Formula, Method, Shear modulus (Hill average) [GPa], Young's modulus (Hill average) [GPa], Energy relative to the zinc blende structure [meV/atom], Poisson's ratio (Hill average), Vickers hardness (empirical estimate) [GPa], Longitudinal speed of sound in a polycrystal [km/s], experimental value
2H-gallium arsenide, GFN1-xTB (tight binding), 30.18, 76.75, 3.66, 0.272, 4.557, 4.391, "GaAs (F-43m): shear modulus 46.6 GPa, Young's modulus 119 GPa (single crystal), longitudinal speed of sound 5150 m/s; GaAs (sphalerite, F-43m): Poisson's ratio 0.29, Knoop hardness 7.5 GPa (single crystal, 25 g load, varies with orientation)"